First-principles data

Calculations on vanadium on the Mo site in Ta-W-Mo compound Ta3W3Mo (space group No. 160) (site fraction 1/4) with DFT-r2SCAN yield a lattice constant a of 4.527 Å, a lattice constant c of 19.53 Å, a ⟨d_NN⟩ (dopant site, 14-fold coordination) of 2.956 Å and a relative change in volume per atom of -0.418 %.

With DFT-r2SCAN, we obtain for a Pb_In center in InGa2AlP4 (indium gallium aluminum phosphide) (space group No. 6) (site fraction 1/4) a lattice constant a of 6.870 Å, a b of 3.947 Å, a lattice constant c of 6.857 Å, a ⟨d_NN⟩ (dopant site, 4-fold coordination) of 2.634 Å and a relative change in volume per atom of 1.383 %.

Calculations on Ba2V2O7 (space group P-1) with DFT-HSE06 yield a lattice constant a of 7.106 Å, a b of 7.402 Å and a lattice constant c of 7.646 Å.

Calculations on a Rb_Cs center (14-fold site) in Cs5CuAs2 (cesium copper arsenide) (space group No. 166) (site fraction 1/20) with DFT-HSE06 yield a lattice constant a of 6.252 Å, a lattice constant c of 28.12 Å, a ⟨d_NN⟩ (dopant site, 14-fold coordination) of 4.046 Å and a relative change in volume per atom of -0.349 %.

With DFT-r2SCAN, we obtain for Sc3Ga3Al2N8 (scandium gallium aluminum nitride) (space group No. 12) a lattice constant a of 9.595 Å, a b of 4.385 Å and a lattice constant c of 8.437 Å.

With DFT-r2SCAN, we obtain for Ca3Cu2Zn2Sb4 (calcium copper zinc antimonide) (space group No. 164) a lattice constant a of 4.441 Å and a lattice constant c of 15.65 Å.

Calculations on a Pd_Ni center in ScNi2B (scandium nickel boride) (space group No. 153) (site fraction 1/18) with DFT-r2SCAN yield a lattice constant a of 4.864 Å, a lattice constant c of 7.134 Å, a ⟨d_NN⟩ (dopant site, 2-fold coordination) of 2.063 Å and a relative change in volume per atom of 1.275 %.

With DFT-PBEsol, we obtain for U3Cu4Ge4 (space group C2/m) a lattice constant a of 7.701 Å, a b of 13.57 Å and a lattice constant c of 4.290 Å.

With DFT-r2SCAN, we obtain for a Cu_Mg center in RbMgCl3 (rubidium magnesium chloride) (space group No. 221) (site fraction 1/7) a lattice constant a of 4.990 Å, a ⟨d_NN⟩ (dopant site, 6-fold coordination) of 2.452 Å and a relative change in volume per atom of -0.931 %.

With DFT-r2SCAN, we obtain for Na substituting for Ca in SrCaGaSi (space group Amm2) (1 in 7) a lattice constant a of 4.145 Å, a b of 4.569 Å, a lattice constant c of 11.53 Å, a ⟨d_NN⟩ (dopant site, 7-fold coordination) of 3.285 Å and a relative change in volume per atom of -0.056 %.

With r²SCAN+rVV10, we obtain for a Sb_Te center (site 3 of 8) in W2MoVTe8 (tungsten molybdenum vanadium telluride) (space group No. 156) (site fraction 1/24) a lattice constant a of 3.564 Å, a lattice constant c of 28.25 Å, a ⟨d_NN⟩ (dopant site, 3-fold coordination) of 2.772 Å and a relative change in volume per atom of 0.427 %.

Calculations on a Sb_Te center (next to 1 Be) in BeCd4Te5 (beryllium cadmium telluride) (space group No. 8) (site fraction 1/15) with DFT-r2SCAN yield a lattice constant a of 7.797 Å, a b of 22.60 Å, a lattice constant c of 4.456 Å, an average distance from the impurity site to its closest neighbour of 2.423 Å and a relative change in volume per atom of -0.319 %.

With DFT-r2SCAN, we obtain for a Cr_Ge center in Ge (site fraction 1/54) a lattice constant a of 5.677 Å, a ⟨d_NN⟩ (dopant site, 4-fold coordination) of 2.453 Å and a relative change in volume per atom of 0.143 %.

With DFT-HSE06, we obtain for AuGaS2 (gold gallium sulfide) (space group No. 9) a lattice constant a of 8.623 Å, a b of 8.730 Å, a lattice constant c of 6.362 Å, a density of 6.065 g/cm^3, a mean distance to the closest neighbouring atom of 2.299 Å and a β angle of the conventional unit cell of 130.8 deg.

With DFT-r2SCAN, we obtain for the Ag-Cu-Al compound Ag2Cu3Al8 (space group No. 65) a lattice constant a of 8.237 Å, a b of 12.32 Å and a lattice constant c of 4.121 Å.

With DFT-PBEsol, we obtain for an Er_Y center (site 2 of 4) in Ba3Y4O9 (barium yttrium oxide) (space group No. 146) (site fraction 1/8) a lattice constant a of 6.043 Å, a lattice constant c of 25.28 Å, a ⟨d_NN⟩ (dopant site, 6-fold coordination) of 2.276 Å and a relative change in volume per atom of -0.181 %.

Calculations on a Cu_Sn center in berndtite (SnS2) (space group No. 164) (site fraction 1/9) with r²SCAN+rVV10 yield a lattice constant a of 3.634 Å, a lattice constant c of 5.885 Å, a ⟨d_NN⟩ (dopant site, 6-fold coordination) of 2.418 Å and a relative change in volume per atom of -2.761 %.

Calculations on a F_O center (site 2 of 4) in TeSO4 (space group No. 9) (site fraction 1/16) with DFT-HSE06 yield a lattice constant a of 8.109 Å, a b of 12.51 Å, a lattice constant c of 4.524 Å, an average distance from the impurity site to its closest neighbour of 1.894 Å and a relative change in volume per atom of 3.874 %.

In the lab, Li5Tl2 (R-3m) shows a = 4.716, c = 20.399 Å (diffraction). With DFT-r2SCAN, we obtain for Li5Tl2 (space group R-3m) a lattice constant a of 4.678 Å and a lattice constant c of 20.28 Å.

Calculations on a Ru_Fe center (site 2 of 4) in Mn-Fe-Pt-Ni compound MnFe4Pt4Ni (space group No. 99) (25% Ru-doped) with DFT-r2SCAN (remark: not the ground state; doubtful) yield a lattice constant a of 2.729 Å, a lattice constant c of 18.43 Å, a ⟨d_NN⟩ (dopant site, 12-fold coordination) of 2.750 Å and a relative change in volume per atom of 0.916 %.

Calculations on a K_La center (next to 12 Ge) in La2IrGe3 (lanthanum iridium germanide) (space group No. 191) (site fraction 1/8) with DFT-r2SCAN yield a lattice constant a of 8.559 Å, a lattice constant c of 4.400 Å, a ⟨d_NN⟩ (dopant site, 12-fold coordination) of 3.372 Å and a relative change in volume per atom of 1.315 %.

Calculations on an I_S center (site 2 of 2) in GdPS (space group No. 62) (site fraction 1/16) with DFT-PBEsol yield a lattice constant a of 5.377 Å, a b of 5.305 Å, a lattice constant c of 16.64 Å, a ⟨d_NN⟩ (dopant site, 5-fold coordination) of 2.974 Å and a relative change in volume per atom of 0.949 %.

Calculations on a Ge_Ga center (site 3 of 5) in Rh-Ga compound Rh3Ga5 (space group No. 2) (site fraction 1/20) with DFT-r2SCAN yield a lattice constant a of 4.981 Å, a b of 6.637 Å, a lattice constant c of 7.907 Å, a ⟨d_NN⟩ (dopant site, 8-fold coordination) of 2.608 Å and a relative change in volume per atom of 0.275 %.

With DFT-r2SCAN, we obtain for Sr3Ga2GeSi (space group No. 5) a lattice constant a of 6.362 Å, a b of 18.98 Å and a lattice constant c of 4.186 Å.

With DFT-r2SCAN, we obtain for a Ru_Pt center in Pt2B (platinum boride) (space group No. 194) (site fraction 1/16) a lattice constant a of 2.904 Å, a lattice constant c of 10.41 Å, a ⟨d_NN⟩ (dopant site, 3-fold coordination) of 2.132 Å and a relative change in volume per atom of -1.012 %.

Calculations on Pd substituting for Ta in Ba2BiTaO6 (space group R-3) (1 in 4) with DFT-r2SCAN yield a lattice constant a of 6.034 Å, a lattice constant c of 14.70 Å, a ⟨d_NN⟩ (dopant site, 6-fold coordination) of 2.071 Å and a relative change in volume per atom of -2.106 %.

With DFT-r2SCAN, we obtain for C substituting for N (site 2 of 4) in In3GaN4 (space group P3m1) (1 in 16) a lattice constant a of 3.456 Å, a lattice constant c of 11.33 Å, a ⟨d_NN⟩ (dopant site, 4-fold coordination) of 2.158 Å and a relative change in volume per atom of 0.456 %.

Calculations on PtSSe (space group P-3m1) with r²SCAN+D3(BJ) yield a lattice constant a of 3.635 Å, a lattice constant c of 10.41 Å, a density of 8.531 g/cm^3, a mean distance to the closest neighbouring atom of 2.439 Å and an average spacing between adjacent layers of 5.206 Å.

With DFT-PBEsol, we obtain for the Co-Pd-Ni compound Co2PdNi6 (space group No. 12) a lattice constant a of 7.888 Å, a b of 3.503 Å, a lattice constant c of 7.496 Å, a density of 9.741 g/cm^3, a mean distance to the closest neighbouring atom of 2.439 Å and a β angle of the conventional unit cell of 108.4 deg.

Calculations on a Re_In center in A15 Nb3In (site fraction 1/8) with DFT-r2SCAN yield a lattice constant a of 5.289 Å, a ⟨d_NN⟩ (dopant site, 12-fold coordination) of 2.888 Å and a relative change in volume per atom of -0.989 %.

Calculations on an Al_Ge center in filled skutterudite BaPt4Ge12 (8.33% Al-doped) with DFT-r2SCAN yield a lattice constant a of 8.752 Å, a ⟨d_NN⟩ (dopant site, 4-fold coordination) of 2.573 Å and a relative change in volume per atom of 1.180 %.

Calculations on a Sb_Pb center in La5Pb3S (lanthanum lead sulfide) (space group No. 193) (site fraction 1/12) with DFT-r2SCAN yield a lattice constant a of 9.662 Å, a lattice constant c of 7.124 Å, a ⟨d_NN⟩ (dopant site, 13-fold coordination) of 3.710 Å and a relative change in volume per atom of -0.521 %.